DFT results

r²SCAN run on ordered Mg0.125Cd0.125Zn0.75O (#8) finished: mean atomic volume = 12.4 Å^3/atom
PET-MAD-S 1.6 (machine-learned potential) run on GeSb2Te4 (#166) finished: mean atomic volume = 29.9 Å^3/atom
PBEsol+D3 run on Zn2SO (#115) finished: mean atomic volume = 15.0 Å^3/atom
GGA-PBEsol run on bcc Fe (Im-3m) finished: mean atomic volume = 10.9 Å^3/atom [experimental value: volume 11.64 Å³/atom (10 K, diffraction)]
r²SCAN run on TiO2 (#180) finished: mean atomic volume = 19.8 Å^3/atom [experimental value: TiO2 (P42/mnm): volume 10.38 Å³/atom (diffraction)]
GGA-PBE run on Re2Cr (#164) finished: mean atomic volume = 14.1 Å^3/atom
GGA-PBEsol run on Hf4TiCrC2N4 (#38) finished: mean atomic volume = 11.0 Å^3/atom
EAM (force field) run on Au4Cu (#12) finished: mean atomic volume = 15.6 Å^3/atom